CuNbN2 (R-3m) / hybrid DFT (HSE06) / calculated least direct gap: 1.46 eV
TlCuThTeSe2 (Cmcm) / r2SCAN+rVV10 / net moment: 0.00 μB per atom
Rb2KLuF6 (P21/c) / DFT (r2SCAN) / density: 4.29 g/cm³ / energy above competing phases: -5 meV/atom / cohesive energy: 4.76 eV/atom
CuBe3 (Fm-3m) / r2SCAN+rVV10 / net moment: 0.00 μB per atom
BaSiN2 (C2/c) / r2SCAN, of the electrons alone, at long wavelengths / refractive index: 2.118 / birefringence: 0.067
Ag2PbO2 (silver lead oxide) (C2/c) / DFT (r2SCAN) / energy of formation: -0.63 eV per atom
CsYTe2 (P3m1) / hybrid DFT (HSE06) / calculated least direct gap: 2.61 eV
ScCu2Tl (Fm-3m) / DFT (r2SCAN) / logarithmic mean energy of the phonons that couple in r2SCAN: 9.1 meV / product of λ and the phonons' mean square energy in r2SCAN: 67 meV²
Hg2AsI (Pmma) / r2SCAN+D4 / density: 7.56 g/cm³ / energy above competing phases: 5 meV/atom
PbY2Th2O6 (lead yttrium thorium oxide) (I4/mmm) / DFT (r2SCAN) / energy of formation: -3.54 eV per atom
LiCu3S2 (lithium copper sulfide) (P-4m2) / hybrid DFT (HSE06) / volume: 14.5 Å³ per atom
BeSO4 (P-43n) / r2SCAN+rVV10 / net moment: 0.00 μB per atom
CaTe2Br (Cmcm) / a sum over the Fermi surface (r2SCAN on LDA's structure, without spin-orbit coupling) / mean plasma frequency: 6.71 eV / lowest plasma frequency of any direction: 0.13 eV / highest plasma frequency of any direction: 8.23 eV / root-mean-square Fermi velocity: 17.45 10⁵ m/s / resistivity times mean free path: 19.1 10⁻¹⁶ Ω m² / resistivity times mean free path, along the best axis: 12.7 10⁻¹⁶ Ω m²
V2O5 (vanadium oxide) (C2) / DFT (r2SCAN) / density: 3.72 g/cm³ / energy above competing phases: 58 meV/atom / cohesive energy: 5.78 eV/atom [experiment: V2O5 (Pmmn): density 3.35 g/cm³ (298 K), cohesive energy 5.6292 eV per atom (0 K)]
Li2SnSe3 (lithium tin selenide) (Cc) / DFT (r2SCAN) / volume: 25.8 Å³ per atom [experiment: volume 25.08 Å³/atom (173 K, diffraction)]
Y3CS2 (P-3m1) / DFT (PBEsol) / resistivity at 300 K: 22.3 μΩ cm
Bi2CdSe3Br2 (C2/m) / DFT (r2SCAN) / net moment: 0.00 μB per atom
CaSc2S4 (calcium scandium sulfide) (Pnma) / DFT (r2SCAN) / density: 2.95 g/cm³ / energy above competing phases: -5 meV/atom / cohesive energy: 5.41 eV/atom
Ca2MgSi2O7 (P-421m), temperature: 1600 / PET-MAD, by classical dynamics at 300 K / linear thermal expansion at 300 K in dynamics under a universal potential: 12.2 10⁻⁶/K
Sr-Bi compound SrBi (P63/mmc) / DFT (PBE) / density: 6.10 g/cm³ / energy above competing phases: 5 meV/atom / cohesive energy: 2.91 eV/atom / states at Fermi level: 0.31 per eV per atom
Ni4Pt2GaTe2 (nickel platinum gallium telluride) (I4mm) / DFT (r2SCAN) / net moment: 0.00 μB per atom
Ba5H2O2I4 (Cmcm) / r2SCAN+rVV10 / density: 5.11 g/cm³ / energy above competing phases: -22 meV/atom / cohesive energy: 4.21 eV/atom
Tl2CaO2 (thallium calcium oxide) (P-3m1) / DFT (r2SCAN) / density: 8.16 g/cm³ / energy above competing phases: -20 meV/atom / cohesive energy: 4.09 eV/atom
Mg-Ag-In compound Mg2Ag2In (I4mm), non-spin-polarized / DFT (r2SCAN) / density: 6.49 g/cm³ / states at Fermi level: 0.284 per eV per atom